First-principles data

Pb2CdS3 [P-3m1], Te substituting for S (next to 3 Cd and 3 Pb), 1 in 27 / hybrid DFT (HSE06) (remark: doubtful: it includes the strain energy of another functional's geometry) / substitution energy E_sub: 0.5 eV
monoclinic AgSn₂As₃ [Cc], C_As (site 1 of 3), 1 of 18 replaced / DFT (PBEsol) / substitution energy E_sub: 2.5 eV
RhCo₃Pt, (112̄0) slab, approximately 8 Å thick, with Ni on the outermost Rh sites / DFT (PBEsol) / average distance from each atom to its closest neighbor: 2.390 Å / thickness d from the bottommost to the topmost atom: 6.739 Å / distance from a substituent to the closest unsubstituted atom of the slab: 2.474 Å
monoclinic Pt₄S₃Se₅ [Cm] / HSE06+D3 / volume: 20 Å^3/atom
tetragonal Ba₂HfSe₄(100) surface [I4/mmm], thickness t = 10.2 Å / DFT (r2SCAN) / specific surface energy: 0.4 J m-2
cubic BaSnF₆(001) surface [Fm3̄m], thickness t = 9.1 Å / DFT (PBEsol) / EA: 3.5 eV
L10 FePt, Zn_Fe, with 6.25% zinc / MS0 / density of states within about 0.4 eV of the Fermi energy: 0.528 states/eV per atom / near-EF spin polarization: -37.71 % / net spin magnetic moment per cell: 52.84 μ_B / maximum local spin moment: 3.287 μ_B
TiNb2Pt [P42/mmc], neutral Ti vacancy, 32-atom cell / DFT (PBEsol) / density of states within about 0.4 eV of the Fermi energy: 0.949 states/eV per atom
monoclinic CoAg₃Cu₂(100) surface [C2/m], thickness t = 4.1 Å / hybrid DFT (HSE06) / density of states within about 0.2 eV of the Fermi energy: 0.273 states/eV per atom / near-EF spin polarization: -4.07 % / maximum local spin moment: 1.988 μ_B
hexagonal CsH [P6₃/mmc] / DFT (LDA) / ΔHf: -0.3 eV per atom [expt.: CsH (Fm-3m): formation enthalpy -54.19 kJ/mol (powder, 298.15 K, National Bureau of Standards evaluation of thermochemical measurements)]
cubic V₄AlSe₈ [F4̄3m], Sn_V, 1 of 8 replaced / vdW-DF-cx (remark: doubtful: it includes the strain energy of another functional's geometry) / substitution energy E_sub: 2.2 eV
HfNAt, sheet / DFT (r2SCAN) / EA: 3.8 eV
cubic Cs₂TcBr₆ [Fm3̄m] / DFT (PBEsol) / volume: 32 Å^3/atom
monoclinic Fe₅Rh(100) surface [C2/m], thickness t = 12.9 Å / DFT (PBEsol) / E_vac − EF: 4.0 eV
HfZrCu2Sn4 [P4mm], neutral Zr vacancy, 32-atom cell, from the pure elements / DFT (r2SCAN) / defect formation energy: 2.5 eV
rhombohedral V₇W₆ [R3̄m] / DFT (PBEsol) / computed bandgap: 0.0 eV
gamma-TeO₂(100) surface, thickness t = 8.6 Å / hybrid DFT (HSE06) / specific surface energy: 0.5 J m-2
trigonal CdZn₇O₈ [P3m1], V_O⁰ (site 1 of 8), 48 atoms/cell / DFT (r2SCAN) / mean outward displacement of first-shell atoms from the defect site: -0.203 Å / greatest distance moved by any host atom: 0.322 Å
tetragonal BaZn₂InSn(100) surface [P4/nmm], thickness t = 4.6 Å / r2SCAN+SOC / specific surface energy: 0.7 J m-2
GaAl4N5 [I-4], (100) surface, 13.9 Å film / TASK / ionization potential (IP): 5.7 eV
orthorhombic Ga₅As₃Se₃ [Pmm2], S_As (site 1 of 2), 1 of 12 replaced / rVV10 / substitution energy E_sub: 0.0 eV
rhombohedral CaPd₂NiGa₄ [R3̄m], Cu_Pd, 1 of 8 replaced / vdW-DF2 (remark: doubtful: it includes the strain energy of another functional's geometry) / substitution energy E_sub: 0.9 eV
Ti₄RhAg, (110) slab, approximately 8 Å thick, with Cu on the outermost Rh sites / DFT (PBEsol) / E_vac − EF: 4.0 eV
hexagonal RhAl₃(0001) surface [P6₃/mmc], thickness t = 7.7 Å / OFR2 / E_vac − EF: 3.8 eV